Simulation summary

* orthorhombic Ni₃Sb: PBEsol shear elastic modulus 60 GPa, elastic modulus (E) 163 GPa
* K₃Li₂Cu₃Ti₄O₁₂ (C2/m): r2SCAN+U electronic dielectric constant 4.92, min. optical phonon freq. (Γ point) 65 cm^-1, wavenumber of the highest vibrational mode at the Brillouin zone center with TO–LO splitting 765 cm^-1, ω_min of the polar optical modes 113 cm^-1, static birefringence Δn(0) 2.42
* Au₂Sn₂Si₃P₆ (I4̄2m): r2SCAN+rVV10 crystallographic density Dx 5.69 g/cm^3, energy of cohesion 4.02 eV/atom, Fermi-level density of states 0.039 per eV per atom
* Pd4SbAs3 (P-6m2), (10-11) surface: PBEsol surface formation energy 0.7 J m-2
* AlSnF₅ (P2₁): r2SCAN theoretical energy band gap 5.2 eV
* Ag₃CuZn₄Ge₂Si₂Te₁₂ (P1): r2SCAN shear elastic modulus 13 GPa, elastic modulus (E) 35 GPa
* Ta2WCN2 (Amm2): r2SCAN magnetic moment per atom 0.0 Bohr magnetons per atom
* BaLa₂O₄ (311) (Fd3̄m): r2SCAN ionization potential (IP) 3.4 eV
* TlGaAlI3 (P21/m), (100) surface: r2SCAN+rVV10 (remark: perhaps lowered by a distortion) surface formation energy 0.3 J m-2
* Ba₄InO (Cmcm): vdW-DF3-opt2 (remark: the magnetic order is undecided) magnetic moment per atom 0.2 Bohr magnetons per atom
* Ag₂ZnSiTe₄ (Pc): r2SCAN crystallographic density Dx 5.69 g/cm^3, energy above the lowest-energy combination of other phases -7 meV atom⁻¹, energy of cohesion 2.85 eV/atom
* BaLaNb₂O₃N₃ (210) (Pmc2₁): r2SCAN ionization potential (IP) 5.4 eV
* BaSbF5 (P4/nmm): r2SCAN+rVV10 crystallographic density Dx 5.21 g/cm^3, energy above the lowest-energy combination of other phases 25 meV atom⁻¹, energy of cohesion 4.64 eV/atom
* SrGeN₂ (P2₁/c): Meep, on r2SCAN with the gap of HSE06 WGP ER (λ = 193 nm) 38.9 dB, WGP transmittance at 193 nm 20 %
* ScMg₃B₈ (Fmmm): r2SCAN r2SCAN electron-phonon resistivity at 300 K in the lowest-resistivity direction 20.91 μΩ cm
* Li₂BaTb₃ScTe₆ (R3m): r2SCAN, for the best-conducting or the mean polarisation (remark: above a zero of ε1 at 1.76 eV that is too damped to count) first plasmon energy Ep (best-conducting or mean polarisation) 14.08 eV
* ZnAl₂Se₃ (P3m1): r2SCAN with independent particles and HSE06's gap, at 589 nm Δn at 589 nm (for hν < direct Eg) 0.239, n at 589 nm (for ħω < direct Eg) 2.82
* SrPb₃Cu₈O₈ (P1̄), temperature: 300: Boltzmann equation in r2SCAN+U average κ_lat (r2SCAN+U, 300 K) 1.42 W/mK, lowest directional κL at 300 K (r2SCAN+U, phonon BTE) 1.22 W/mK, lattice thermal conductivity anisotropy κ_max/κ_min at 300 K (r2SCAN+U, BTE) 1.42, mean relative phonon linewidth at 300 K (BTE, r2SCAN+U) 2.98 %, κC/(κP + κC) at T = 300 K (r2SCAN+U phonon BTE) 22.53 %
* Sn₃Sb₂Te₂ (R3̄m): r2SCAN, from the optical spectrum free-carrier plasma energy 5.54 eV
* MgB₂C₂ (Cmce): r2SCAN aa component of the lattice thermal conductivity tensor at 300 K (BTE with r2SCAN force constants) 29.90 W/mK, phonon thermal conductivity along b at 300 K from r²SCAN Boltzmann transport calculations 34.83 W/mK, phonon thermal conductivity along the c axis at 300 K from r2SCAN Boltzmann transport calculations 10.72 W/mK, phonon mean free path at 50% cumulative lattice thermal conductivity at 300 K (BTE, r2SCAN) 19.7 nm, direction-averaged phonon thermal conductivity of the isotopically pure crystal at 300 K from the Boltzmann transport equation with r2SCAN 28.18 W/mK, Γ_4ph/Γ_total of heat-carrying phonons at 300 K (r2SCAN, BTE) 3.8 %
* Ba₃Ti₃O₆(BO₃)₂ (P31m): r2SCAN volume per atom 13 Å³ per atom; vs measured: Ba3Ti3O6(BO3)2 (P-62m): volume = 13.03 Å³/atom (diffraction)
* CsBiUO₆ (Imma), temperature: 900, bands: hse06, carriers: electrons, doping: 19: AMSET without the carriers' screening of phonons (r2SCAN's bands fitted to HSE06's, with spin-orbit coupling) n-type carrier mobility at 900 K computed with AMSET 1 cm2/V·s, μe (AMSET, 900 K, second-best axis) 1 cm2/V·s, fraction of electron scattering due to polar phonons in the pure crystal at 900 K 96 %, 1/τ_POP (electrons, pure crystal, 900 K) 1280.7 per ps, electron drift mobility μ computed using AMSET at a carrier density of 10¹⁹ cm⁻³ and 900 K 1 cm2/V·s, n-type electrical conductivity from AMSET at a carrier density of 10¹⁹ cm⁻³ and T = 900 K 1 S/cm
* MgAl₂SiN₄ (Pmn2₁): DD-r2SCANH theoretical energy band gap 6.8 eV
* LiGaTi2O6 (P1): r2SCAN volume per atom 11 Å³ per atom